Calculated properties

Calculations on AlAg [R-3m] with EAM (force field) (remark: doubtful: it relaxed to a cell whose proportions differ from the given one's by over 8%) yield an atomic volume of 17 Å³ per atom. Calculations on WZ GaAs with DFT-LDA yield an atomic volume of 22 Å³ per atom. In experiments on GaAs (F-43m), the volume is 22.59 Å³/atom (diffraction). With SevenNet-l3i5+D3(BJ) (machine-learned potential), we obtain for monoclinic W3MoS4Se4 [Cm] (-0.8% biaxial strain in the (100) plane) an atomic volume of 18 Å³ per atom. Calculations on monoclinic BiSbTe3 [Cm] (at 3 GPa) with PBE+D3(BJ) yield an atomic volume of 29 Å³ per atom.